Calculated properties

* hexagonal InI in P6₃/mmc: PBEsol average volume per atom 39 Å³/atom [observed: InI (Cmcm): volume = 37.35 Å³/atom (diffraction)]
* rhombohedral W₄Ti in R-3m: PBEsol average volume per atom 16 Å³/atom
* YGa2 in P6/mmm, at 1 GPa: r²SCAN basal-plane resistivity scaling figure of merit (ρ0λ) 14.22 10⁻¹⁶ Ω m², ρ0λ along c 18.42 10⁻¹⁶ Ω m²
* GeC in R-3m, +1.2% uniaxial strain along [0001]: HSE06@PBE theoretical direct band gap 2.732 eV